[LAK] Al₂InGaO₆ [R3, No. 146], at a pressure of 2 GPa: theoretical smallest direct gap = 4.347 eV
[RPBE] w-BN [P63mc]: theoretical smallest direct gap = 8.334 eV [experiment: BN (hexagonal (layered), P63/mmc): smallest direct gap 6.42 eV (film, 300 K, photocurrent excitation spectroscopy)]
[HSE06@PBE] GaInN₂ [R3̄m, No. 166]: theoretical smallest direct gap = 1.657 eV [experiment: In0.5Ga0.5N (alloy, wurtzite, P63mc): band gap 1.75 eV (film, 295 K, optical absorption)]
[HSE06@PBE] MgTaNbO₆ [P4₂nm, No. 102], ε_biax = +1.5% in the (001) plane: theoretical smallest direct gap = 4.367 eV